Sr2SbI (R-3m) / DFT-PBEsol (remark: doubtful) / ε(0) 12.8
NaBaSnNbO6 (F-43m) / DFT-PBEsol / ε(0) 45.8
LuF3 (Pm-3m), +2.4% uniaxial strain along [001], other dimensions held / DFT-PBEsol / ε(0) 6.5 [expt.: unstrained LuF3 (Pnma): static permittivity = 9.629 (along b, 295 K, polarized infrared reflectance)]
tetragonal K₂SrSb₂O₇ (I4/mmm) / DFT-PBEsol (remark: doubtful) / ε(0) 14.0
tetragonal Li₃PSe₄ (I4̄2m) / DFT-PBEsol / ε(0) 8.1
tetragonal CuAlSiTe₄ (I4̄) / DFT-PBEsol (remark: doubtful) / ε(0) 12.5
orthorhombic HfSiO₄ (Cmmm) / DFT-PBEsol / ε(0) 21.8 [expt.: HfSiO4 (I41/amd): static permittivity = 9.71 (powder, LCR meter at 1 MHz)]
orthorhombic AlB₂N₃ (Cmc2₁) / DFT-PBEsol / ε(0) 9.0
tetragonal CdTiN₂ (I4̄2d) / DFT-PBEsol / ε(0) 15.7
monoclinic BaMg₂Si₂O₇ (C2/c), uniaxial strain ∥ [100]: +2%, transverse dimensions constant / DFT (r2SCAN) / ε(0) 9.7
tetragonal Mg₂SnGeP₄ (I4̄) / DFT-PBEsol / ε(0) 12.1
orthorhombic Hf₃ZrO₈ (Amm2) / DFT-PBEsol (remark: doubtful: two programs disagree under PBEsol) / ε(0) 69.7
double perovskite Ba₂MgUO₆, (111)-plane biaxial strain: +1% / DFT (r2SCAN) / ε(0) 19.5
tetragonal NaAlSe₂ (I4̄2d) / DFT-PBEsol / ε(0) 8.5
orthorhombic Ca₂CdO₃ (Immm) / DFT-PBEsol / ε(0) 16.6
orthorhombic Mg₃CdF₈ (Cmmm) / DFT-PBEsol / ε(0) 6.2
Zn4SSe2Te (Pmm2), at 2 GPa / DFT-PBEsol (remark: doubtful: the k-mesh, or the interpolation on it, may be too coarse) / ε(0) 10.3
GaAl3P4 (P-43m) / DFT-PBEsol / ε(0) 11.1
triclinic NaC₉H₇O₇ (P1̄) / DFT (r2SCAN) / ε(0) 4.3
tetragonal K₂TiBr₆ (I4/m) / DFT-PBEsol / ε(0) 10.4
rhombohedral Mg₄ZnS₅ (R3m) / DFT-PBEsol / ε(0) 7.2
rhombohedral Na₂CrO₄ (R3̄), (0001)-plane biaxial strain: -1% / DFT (r2SCAN) / ε(0) 5.6
tetragonal Ca₂OPo (P4/nmm) / DFT-PBEsol / ε(0) 15.3
monoclinic MgGeN₂ (Cm) / DFT-PBEsol / ε(0) 9.6